DFT results

Within HSE06, CuAu-ordered In<sub>0.5</sub>Ga<sub>0.5</sub>Sb is found to have a calculated least direct gap of 0.40 eV. In experiments on In0.5Ga0.5Sb (alloy, F-43m), the band gap is 0.43 eV.
orthorhombic TlNbTeO<sub>6</sub> (Ima2, orthorhombic) was studied in HSE06, where its calculated least direct gap equals 4.41 eV and its calculated band gap with spin-orbit coupling equals 4.14 eV.
BiInSe3 (R3m) was studied in HSE06, where its calculated least direct gap equals 1.27 eV and its calculated band gap with spin-orbit coupling equals 0.65 eV. Experimentally, BiInSe3 (alloy, R-3m) has a band gap of 0.85 eV (film, optical).
tetragonal Cs<sub>2</sub>MnF<sub>5</sub> (P4/mmm, tetragonal) was studied in r2SCAN+U, where its calculated least direct gap equals 2.40 eV and its calculated band gap with spin-orbit coupling equals 2.37 eV.